[HSE06@PBE] antifluorite Na₂S (No. 225), (001) plane strained biaxially by -2%: computed band gap = 3.58 eV
[r2SCAN] GaPtLi₂ (No. 216): computed band gap = 0.00 eV
[HSE06] BeTe (No. 216): computed band gap = 2.62 eV [experiment: band gap 2.8 eV]
[HSE06@PBE] zinc-blende GaP (F-43m), +0.5% biaxial strain in the (001) plane: computed band gap = 2.16 eV [experiment: GaP (F-43m): band gap 2.24 eV (p-type)]
[optB88-vdW] breithauptite (NiSb): computed band gap = 0.00 eV
[GW (G₀W₀@PBE)] trigonal YOF: computed band gap = 7.16 eV [experiment: band gap 7.2 eV (powder)]
[PBEsol] CuRuTa₂ (No. 139): computed band gap = 0.00 eV
[HSE06@PBE] GaBNP (No. 156), (0001) plane strained biaxially by +2.4%: computed band gap = 1.20 eV